compound, symmetry, case, theory, remark, result, experiment
KNaSe, F-43m, -, SCAN, -, V/N 31.9 A^3/atom, KNaSe (Pnma): volume = 28.00 Å³/atom (diffraction)
KLaTi2O6, Amm2, -, DFT (LDA), doubtful, lowest zone-center optical phonon frequency (negative if imaginary) 76.46 1/cm, -
Cd2SSe, Amm2, -, rVV10, -, formation energy per atom -0.44 eV/atom, -
InGaSeTe, P-3m1, -1% biaxial strain in the (0001) plane, PBE+D3(BJ), without LO-TO splitting, highest-frequency Γ mode without LO–TO splitting 251 1/cm, -
GeSi3O8, C2/m, [001] axis strained uniaxially by +1%, DFT (LDA), -, V/N 8.1 A^3/atom, -
BaMn2Sb2, I4/mmm, +2.4% uniaxial strain along [110], DFT (LDA), not the ground state, net spin moment 1.36 μB/atom, -
vacancy-ordered double perovskite Cs2TiCl6, -, -, DFT-PBE, -, V/N 33.4 A^3/atom, volume = 29.64 Å³/atom (diffraction)
rutile VO2, P42/mnm, -, DFT-PBE, -, net spin moment 0.33 μB/atom, -